Calculations on C₂₀H₁₆Br₂ (P-1) ((001)-plane biaxial strain: -1.6%) with r2SCAN+rVV10 yield an atomic volume of 9.9 A^3/atom. Experimentally, unstrained C20H16Br2 (P-1) has a volume of 10.60 Å³/atom (133 K, diffraction).